First-principles data

1. Cs₂TeSeS (space group P2₁): r2SCAN+rVV10 calculated smallest valence-to-conduction band separation at the same k-point 1.29 eV
2. BaIn₂Br₄ (space group Pmmn): HSE06 hybrid DFT calculated smallest valence-to-conduction band separation at the same k-point 2.27 eV
3. KVW3O12 (space group P1): HSE06 hybrid DFT calculated smallest valence-to-conduction band separation at the same k-point 4.05 eV
4. bismuth(I) bromide (space group Pnma): r2SCAN+rVV10 calculated smallest valence-to-conduction band separation at the same k-point 0.37 eV [experiment: BiBr (C2/m): band gap 0.26 eV (4.2 K, scanning tunnelling spectroscopy away from step edges)]
5. cadmium monochloride (space group P2₁/m): r2SCAN+rVV10 calculated smallest valence-to-conduction band separation at the same k-point 2.73 eV
6. RbAgTe (space group Pnma): HSE06+D3 calculated smallest valence-to-conduction band separation at the same k-point 1.55 eV, crystallographic density Dx 6.23 g/cm3, E_compound − E_competing phases -37 meV/atom
7. Ba₂HfTiO₆ (space group Amm2): HSE06 hybrid DFT calculated smallest valence-to-conduction band separation at the same k-point 4.71 eV, calculated Eg^SOC 4.40 eV [experiment: BaHf0.5Ti0.5O3 (alloy, amorphous): optical gap 4.6 eV (film, direct allowed transition fit, spectroscopic ellipsometry)]
8. kyawthuite (bismuth antimonate): HSE06 hybrid DFT calculated smallest valence-to-conduction band separation at the same k-point 4.53 eV
9. zinc molybdenum oxide (space group I4₁md): r2SCAN meta-GGA calculated smallest valence-to-conduction band separation at the same k-point 2.07 eV [experiment: ZnMoO4 (wolframite, P2/c): band gap 3.22 eV]
10. Bi₂ScO₄Br (space group P4/mmm): HSE06 hybrid DFT calculated smallest valence-to-conduction band separation at the same k-point 2.92 eV
11. Ba3Cu2Sc2O5S2 (space group I4/mmm): HSE06 hybrid DFT calculated smallest valence-to-conduction band separation at the same k-point 2.97 eV [experiment: band gap 3.27 eV (powder, diffuse reflectance)]
12. defect chalcopyrite magnesium gallium selenide: HSE06 hybrid DFT calculated smallest valence-to-conduction band separation at the same k-point 2.97 eV [experiment: band gap 2.96 eV (defect chalcopyrite-like, tetragonal, powder, 300 K, UV-Vis-NIR diffuse reflectance)]